Calculated properties

* AgGaTe2 [Pmn2_1, #31]: r2SCAN volume per atom 31.0 Å³ per atom; vs observed: AgGaTe2 (I-42d): volume = 29.51 Å³/atom (diffraction)
* Ca4LaSe5, (001) film, thickness ≈ 15 Å, indexed as {100} in the underlying cubic cell, Sr substituted for the outermost Ca: PBEsol E_vac − EF 2.34 eV
* YSc2Al [P4/mmm, #123], V_Al^0 defect, 32 atoms per supercell, pure elements as reference: r2SCAN E_f 3.43 eV
* LaPt3Al2 [P6/mmm, #191]: r2SCAN D(E) averaged from about 0.4 eV below to about 0.4 eV above EF 0.344 states/eV per atom
* CaVGe3 [P6_3/mmc, #194]: HISS calculated bandgap 0.00 eV
* LiCNS [Pnma], (010) surface, 9.1 Å film: HSE06 conduction band minimum below the vacuum level 1.71 eV
* RhCuAl2 [Fm-3m], neutral Rh vacancy, 32-atom cell: HSE06 D(E) averaged from about 0.4 eV below to about 0.4 eV above EF 0.314 states/eV per atom
* Ba3SrZn8Al2Sn6 [Fmm2]: PBEsol ΔH_mix relative to Ba2Zn4AlSn3 (P-4m2) and Sr2Zn4AlSn3 (P-4m2) 1.826 meV/atom
* NaAlAsO4F [C2/c], (010) surface, 8.5 Å film: HSE06 calculated bandgap 1.62 eV
* austenite (Fe), Al_Fe defect, substitution level 1/27: r2SCAN unit cell dimension a 3.651 Å, average distance from the dopant site to its 12 nearest neighbors 2.574 Å, relative variation of the volume per atom -0.145 %
* W5Mo [P4/mmm], V substituting for W (site 3 of 3), 1 in 20: rev-vdW-DF2 (remark: doubtful: it includes the strain energy of another functional's geometry) ΔE_sub -0.37 eV
* K2LiBO3 [P1, #1], P_O defect (site 3 of 3), substitution level 1/18: HSE06 calculated widest gap in the density of states around EF 2.129 eV, calculated HOMO-LUMO gap 2.126 eV, total spin moment per cell 1 μB, largest atomic spin magnetic moment 0.291 μB